Calculated properties

Task: estimate the r²SCAN result for ScFeCo2C (space group P4/mmm).
Answer: cell volume per atom 11.3 Å3/atom

Q: What does r²SCAN give for Ca4Pd3 (space group C2/m)?
A: The cell volume per atom is 26.1 Å3/atom.

Task: estimate the r²SCAN result for monoclinic Ba3PtZn3 (space group C2/m, no. 12).
Answer: cell volume per atom 30.6 Å3/atom

Q: What does r²SCAN give for tetragonal CdNpMoO6 (space group P42nm, no. 102)?
A: The cell volume per atom is 13.5 Å3/atom.

Task: estimate the r²SCAN result for tetragonal Ni2BiS (space group I-42d, no. 122).
Answer: cell volume per atom 18.0 Å3/atom

Q: What does r²SCAN give for Na4TcO5 (space group P-1)?
A: The cell volume per atom is 11.7 Å3/atom.

Task: estimate the r²SCAN result for Ca6AgSi2 (space group Immm).
Answer: cell volume per atom 29.4 Å3/atom

Q: What does r²SCAN give for orthorhombic Ba8InSn2 (space group Immm, no. 71)?
A: The cell volume per atom is 44.4 Å3/atom.

Q: What does r2SCAN+rVV10 give for Zr3Se2 (space group I4/mmm)?
A: The cell volume per atom is 21.6 Å3/atom.

Task: estimate the r2SCAN+U result for triclinic Cu2Mn3Cr(PO4)6 (space group P1, no. 1).
Answer: cell volume per atom 11.6 Å3/atom

Q: What does r2SCAN+rVV10 give for monoclinic Rb3TlCl6 (space group P21/c, no. 14)?
A: The cell volume per atom is 30.6 Å3/atom.
In the lab, it shows a volume of 31.35 Å³/atom (diffraction).

Q: What does r²SCAN give for orthorhombic V3MoCr4 (space group Pmmm, no. 47)?
A: The cell volume per atom is 13.0 Å3/atom.

Q: What does r²SCAN give for orthorhombic YMg2Rh (space group Cmcm, no. 63)?
A: The cell volume per atom is 21.4 Å3/atom.

Task: estimate the r2SCAN+rVV10 result for rhombohedral BiSb (space group R-3m, no. 166).
Answer: cell volume per atom 33.2 Å3/atom

Task: estimate the r²SCAN result for Ba17Ca12 (space group I-43m).
Answer: cell volume per atom 58.0 Å3/atom

Task: estimate the r²SCAN result for orthorhombic Cr2NiIr (space group Pmm2, no. 25).
Answer: cell volume per atom 12.8 Å3/atom

Task: estimate the r2SCAN+U result for monoclinic NaPuO(AsO4) (space group C2/c, no. 15).
Answer: cell volume per atom 15.3 Å3/atom

Q: What does r2SCAN+U give for trigonal Rb2MnTeO6 (space group P-31c, no. 163)?
A: The cell volume per atom is 15.4 Å3/atom.

Task: estimate the r²SCAN result for hexagonal MgRh6SiSb3 (space group P-6m2, no. 187).
Answer: cell volume per atom 16.7 Å3/atom

Q: What does r2SCAN+rVV10 give for K3Al2Sb3 (space group Cmcm)?
A: The cell volume per atom is 33.9 Å3/atom.

Q: What does r2SCAN+rVV10 give for monoclinic K3Ba2UTe6 (space group C2/m, no. 12)?
A: The cell volume per atom is 40.2 Å3/atom.

Task: estimate the r²SCAN result for monoclinic KAcCu2H6 (space group C2/c, no. 15).
Answer: cell volume per atom 14.7 Å3/atom

Task: estimate the r²SCAN result for orthorhombic TmPtGe2 (space group Immm, no. 71).
Answer: cell volume per atom 18.9 Å3/atom

Task: estimate the r²SCAN result for TiCo5 (space group Cmmm).
Answer: cell volume per atom 11.4 Å3/atom